First-principles data

We ran HSE06 on F6Rb2Re in P-3m1 and found that its theoretical energy band gap is 4.1 eV.

When CoCs2O3 in C2/m is calculated with r2SCAN+U, the theoretical energy band gap is 1.6 eV.

When Bi2HgSe4 in C2/m is calculated with r2SCAN+rVV10, the theoretical energy band gap is 0.9 eV.

We ran HSE06 on Cs3Au3As2 in R-3m and found that its theoretical energy band gap is 1.9 eV.

We ran HSE06 on MoTeSe in P3m1 and found that its theoretical energy band gap is 0.3 eV.

When Mo3Te4 in R-3 is calculated with r2SCAN+D4, the theoretical energy band gap is 0.0 eV. Measurements on it find a band gap of 0 eV (hR15, a metal, no gap).

We ran r2SCAN on BaIn2 in P63/mmc and found that its theoretical energy band gap is 0.0 eV.

We ran HSE06 on Ga3O3(PO4) in R3m and found that its theoretical energy band gap is 5.4 eV.

We ran r2SCAN on β-trisilicon tetranitride in P63/m and found that its theoretical energy band gap is 5.0 eV. Measurements on Si3N4 (amorphous) find a band gap of 5.0 eV (298 K).

We ran r2SCAN on CsFeH6K2 in I4/mmm and found that its theoretical energy band gap is 1.2 eV.

We ran DD-r2SCANH with spin-orbit coupling on HfO8ThTi2 in I-4 and found that its theoretical energy band gap is 5.4 eV.

We ran HSE06 on CsCu3Se2 in C2 and found that its theoretical energy band gap is 3.1 eV.

When NaO8VW2 in P2 is calculated with PBEsol, the theoretical energy band gap is 0.0 eV.

When ZnFe3O2(PO4)2 in C2 is calculated with r2SCAN+U, the theoretical energy band gap is 0.5 eV.

We ran HSE06 on BaSnWO6 in P6322 and found that its theoretical energy band gap is 3.9 eV.

We ran r2SCAN+rVV10 on AlCl4I3Tc in P63mc and found that its theoretical energy band gap is 1.0 eV.

When Cd2AuScTe4 in R3m is calculated with r2SCAN, the theoretical energy band gap is 1.1 eV.

We ran r2SCAN+rVV10 on BaPRu in P4/nmm and found that its theoretical energy band gap is 0.0 eV.

We ran r2SCAN on B2Ti2Zn in P4/mbm and found that its theoretical energy band gap is 0.0 eV.

When BiCdClO2 in P21/m is calculated with an optimally tuned hybrid with spin-orbit coupling, the theoretical energy band gap is 4.5 eV.

We ran HSE06 on LiLaSiO4 (lithium lanthanum orthosilicate) in Pbcn and found that its theoretical energy band gap is 6.5 eV.

When Cs2CdO2 in Pbcn is calculated with HSE06, the theoretical energy band gap is 3.1 eV.

When AlHS2 in Cmc21 is calculated with r2SCAN+rVV10, the theoretical energy band gap is 2.3 eV.

When Li2SrTa2O7 in Cmcm is calculated with r2SCAN, the theoretical energy band gap is 2.9 eV. Experimentally, it has an optical gap of 3.9 eV (roughly, at an unstated temperature, by diffuse reflectance, on a powder).